Computed values

[DFT (PBEsol)] NbNiAl2 (100) surface [I-4m2, no. 119], 9.4 Å film: density of states within about 0.2 eV of the Fermi energy = 0.801 states/eV per atom
[DFT (PBE)] rocksalt titanium monocarbide (001) surface [Fm-3m, no. 225], 12.9 Å film: work function φ = 4.53 eV [experiment: work function 3.8 eV ((001) face, experiment quoted from Oshima et al.)]
[DFT-LDA] BaSrNb2O6 [P4/mmm], neutral Nb vacancy, 30-atom cell, from the pure elements (remark: doubtful: it includes the strain energy of another functional's geometry): formation energy E_f = 3.72 eV
[revPBE] Ag3Sn (100) surface [Pmmn, no. 59], 9.6 Å film (remark: doubtful: it includes the strain energy of another functional's geometry): specific surface energy = 0.34 J m-2
[PET-MAD-S 1.6 (machine-learned potential)] Al3Zn [Pm-3m, no. 221]: E_f = 0.03 eV atom⁻¹
[LDA (VWN)] silicon(IV) sulfide (SiS2) [P4_2/nmc, no. 137], two-dimensional (2D) nanosheet, 2 layers: theoretical minimum vertical band gap = 1.888 eV
[DFT (PBEsol)] MgCdZnO3 [P1, no. 1], N_O center (next to 1 Cd and 3 Mg), 1 in 12: net μ_spin per cell = 0.999 μB
[HSE06@PBE] Cd2HgSTe2 (010) surface [Imm2, no. 44], 6.7 Å film: CBM depth below vacuum = 4.18 eV
[DFT (PBEsol)] diamond cubic elemental silicon (111) surface [Fd-3m, no. 227], 12.6 Å film, hydrogen-capped: theoretical Eg = 0.86 eV [experiment: bulk Si (diamond cubic, Fd-3m): band gap 1.12 eV (300 K, absorptance spectroscopy with Tauc analysis)]
[DFT (PBE)] FePtGeSi (100) surface [P2_1, no. 4], 14.2 Å film (remark: doubtful): specific surface energy = 0.98 J m-2
[DFT (PBE)] Nb2WMoS8 [P-6m2, no. 187], Sb_S center (site 1 of 4), 1 in 24: density of states within about 0.4 eV of the Fermi energy = 0.377 states/eV per atom
[HSE06 hybrid DFT] Sc3AlN4 [Pm-3m]: theoretical Eg = 1.43 eV
[MACE-MPA-0 (machine-learned potential)] Ge2BiSbTe2Se3 [Cm, no. 8]: ω_max(Γ) of the simulation cell = 178.7 1/cm
[DFT-LDA] KBi2 [Fd-3m, no. 227], V_K (q = 0) center, 24-atom cell (remark: doubtful: the k-mesh, or the interpolation on it, may be too coarse): density of states within about 0.4 eV of the Fermi energy = 0.289 states/eV per atom
[r2SCAN meta-GGA] ZrTiSi2 [P21/m], (010) surface, 5.5 Å film: work function φ = 3.89 eV
[SevenNet-l3i5 (machine-learned potential)] TiCrC2 [R-3m, no. 166], P_C center, 1 in 14: substitution energy = -0.91 eV
[r2SCAN meta-GGA] LiAlSi [P4/nmm, no. 129], Si_Al (q = 0) center, 24-atom cell, from the pure elements: formation energy E_f = 0.84 eV
[HSE06@PBE] Ga3P2As [I-4m2], (100) surface, 3.9 Å film: valence band maximum below the vacuum level = 5.74 eV
[DFT (PBEsol)] MnP-type NiSi [Pnma], (001) surface, 13.8 Å film: average distance from each atom to its closest neighbor = 2.261 Å, distance between the top and bottom atomic planes of the slab = 12.34 Å, shortest interatomic distance d_min = 2.226 Å
[DFT (PBE)] tetragonal SrTiO3 [I4/mcm], (100) surface, 8.3 Å film: average distance from each atom to its closest neighbor = 2.015 Å, distance between the top and bottom atomic planes of the slab = 7.622 Å, shortest interatomic distance d_min = 1.768 Å
[DFT (PBEsol)] Ca3Ag3SbPAs [P-6, no. 174]: volume per atom = 21.2 Å^3/atom
[DFT (PBE)] GaAlS3 [C2/m, no. 12]: E_f = -0.83 eV atom⁻¹
[MACE-MPA-0 (machine-learned potential)] Ta2NbN3 [Imm2, no. 44]: E_f = -1.02 eV atom⁻¹
[PBE+D3(BJ)] ordered W0.5Mo0.5Te2 [P2_1/m, no. 11], V_Mo (q = 0) center, 24-atom cell: average nearest-neighbor outward relaxation at the defect site = 0.014 Å, max. displacement of host atoms = 0.603 Å